DFT (PBEsol) run on tetragonal SrWO₄ finished: computed minimum vertical band gap = 4.445 eV
HSE06 hybrid DFT run on SnSe₂, 2D form finished: computed minimum vertical band gap = 1.867 eV
PBE0@PBE run on cubic AlLaO3 (Pm-3m), +2% uniaxial strain along [110] finished: computed minimum vertical band gap = 5.795 eV; vs experiment: unstrained AlLaO3 (R-3c): band gap = 5.6 eV (single crystal, optical measurement)
HSEsol run on orthorhombic perovskite BaTiO₃, biaxial ε∥ = +3.6%, (001) plane finished: computed minimum vertical band gap = 3.734 eV; vs experiment: unstrained BaTiO3 (tetragonal, P4mm): smallest direct gap = 3.05 eV (single crystal, 298 K, from k^2 extrapolation, optical absorption edge)
HSE06@PBE run on wurtzite CdSe (P63mc) finished: computed minimum vertical band gap = 1.472 eV; vs experiment: band gap = 1.74 eV (300 K)
PBE+D3(BJ) run on InGaN2 (P3m1), +2% biaxial strain in the (0001) plane, other dimensions held finished: computed minimum vertical band gap = 0.258 eV; vs experiment: In0.5Ga0.5N (alloy, wurtzite, P63mc): band gap = 1.75 eV (film, 295 K, optical absorption)
DFT (PBEsol) run on α-V₂O₅ finished: computed minimum vertical band gap = 1.957 eV; vs experiment: smallest direct gap = 2.3 eV (powder, diffuse reflectance)
DFT-LDA run on CdZnTe₂ (Cm) finished: computed minimum vertical band gap = 0.618 eV
HSE06 hybrid DFT run on TlGaSSe (P-6m2) finished: computed minimum vertical band gap = 0.644 eV
HSE06 hybrid DFT run on Sc₂O₃ (R3̄c), +2% [0001] uniaxial strain, lateral dimensions fixed finished: computed minimum vertical band gap = 6.150 eV; vs experiment: unstrained Sc2O3 (Ia-3): band gap = 5.9 eV (single crystal)
DFT (PBE) run on Pb₂ZrSnO₆ (Amm2), biaxial ε∥ = -2%, (001) plane finished: computed minimum vertical band gap = 2.321 eV
rSCAN run on rutile CoF₂, biaxial ε∥ = -4.5%, (001) plane finished: computed minimum vertical band gap = 1.452 eV